First-principles data

Task: estimate the r2SCAN result for TlMg4Te30O65 (R3) (no spin).
Answer: mean atomic volume 15 Å^3/atom

Q: What does r2SCAN give for YCo3Ni2 (#191)?
A: The mean atomic volume is 14 Å^3/atom.

Q: What does r2SCAN give for HfMo2O6 (#14)?
A: The mean atomic volume is 11 Å^3/atom.

Task: estimate the r2SCAN+rVV10 result for Cs2Ca2SbAs (#51).
Answer: mean atomic volume 40 Å^3/atom

Task: estimate the r2SCAN result for Li4Mg2SiSe2 (#164).
Answer: mean atomic volume 19 Å^3/atom

Task: estimate the r2SCAN+rVV10 result for chalcopyrite CuAlTe2.
Answer: mean atomic volume 27 Å^3/atom

Q: What does r2SCAN give for KB4P5 (#17)?
A: The mean atomic volume is 14 Å^3/atom.

Task: estimate the r2SCAN result for Y3Rh4 (#148).
Answer: mean atomic volume 19 Å^3/atom

Task: estimate the r2SCAN result for Ir9HgAl8 (#129).
Answer: mean atomic volume 14 Å^3/atom

Task: estimate the r2SCAN result for La2HfN3 (#164).
Answer: mean atomic volume 16 Å^3/atom

Task: estimate the r2SCAN result for MoO3 (#198).
Answer: mean atomic volume 17 Å^3/atom
Measurements on MoO3 (Pnma) find a volume of 12.68 Å³/atom (293 K, diffraction).

Q: What does r2SCAN give for K3Bi7O9Se3 (#173)?
A: The mean atomic volume is 27 Å^3/atom.

Task: estimate the r2SCAN result for Mo4Pd3 (#139) (no spin).
Answer: mean atomic volume 15 Å^3/atom

Q: What does r2SCAN give for Ti10Sn2C9 (#166)?
A: The mean atomic volume is 12 Å^3/atom.

Task: estimate the r2SCAN+U result for MoSi2O7 (#128).
Answer: mean atomic volume 16 Å^3/atom

Q: What does r2SCAN+D4 give for ScSeCl (#59)?
A: The mean atomic volume is 25 Å^3/atom.

Task: estimate the r2SCAN result for Li2Be8C3N2 (#166).
Answer: mean atomic volume 7 Å^3/atom

Q: What does r2SCAN+rVV10 give for CdIr2Se4 (Fd-3m)?
A: The mean atomic volume is 22 Å^3/atom.

Q: What does r2SCAN give for Sc6Ti21C26 (#225)?
A: The mean atomic volume is 11 Å^3/atom.

Q: What does r2SCAN+rVV10 give for Na2Si7As6 (#12)?
A: The mean atomic volume is 23 Å^3/atom.

Q: What does r2SCAN give for ZrTa2SnC2 (#166)?
A: The mean atomic volume is 15 Å^3/atom.

Q: What does r2SCAN+D4 give for ScCl2 (#194)?
A: The mean atomic volume is 22 Å^3/atom.

Task: estimate the HSE06 result for BaLaZnFeO5 (P4mm).
Answer: mean atomic volume 14 Å^3/atom

Task: estimate the HSEsol result for LuP2O2N3 (#14).
Answer: mean atomic volume 11 Å^3/atom